First-principles data

crystal & space group & case & functional & remark & result & experimental value \\
\hline
C2 Mn1 Ta1 & #38 & on the lattice of MnVC2 & PBE & - & N(E) within ~0.2 eV of EF 0.500 states/eV per atom; mean carrier speed at the Fermi energy 3.789 10⁵ m/s; spin polarisation of the electronic states near the Fermi level -22.58 %; max. atomic spin moment ms 0.503 Bohr magnetons & - \\
Ni2 Si3 Zr3 & #63 & - & PBE & - & magnetic moment per atom 0.00 μB/atom & - \\
ordered Ga0.5Al1.5O3 & #146 & - & PBEsol+D3(BJ) & - & ΔHf -2.98 eV/atom & - \\
Al4 O4 Se1 Te1 & #65 & - & SevenNet-l3i5 (machine-learned potential) & - & cell volume per atom 13.0 Å3/atom & - \\
Cd1 S4 Sc2 & #82 & - & r2SCAN & - & ΔHf -1.56 eV/atom & - \\
Ni3Pd & P-6m2 & - & PW91 & - & magnetic moment per atom 0.59 μB/atom & Ni0.75Pd0.25 (alloy, Fm-3m): saturation moment per atom 0.59 μB \\
F6 K2 Ti1 & #164 & - & PBEsol & - & lowest zone-center optical phonon frequency (negative if imaginary) 38.57 cm⁻¹ & - \\
ordered Zr0.5Ti0.5N & #123 & - & r2SCAN & without LO-TO splitting & highest phonon wavenumber at q = 0 (without LO–TO splitting) 565 cm⁻¹ & - \\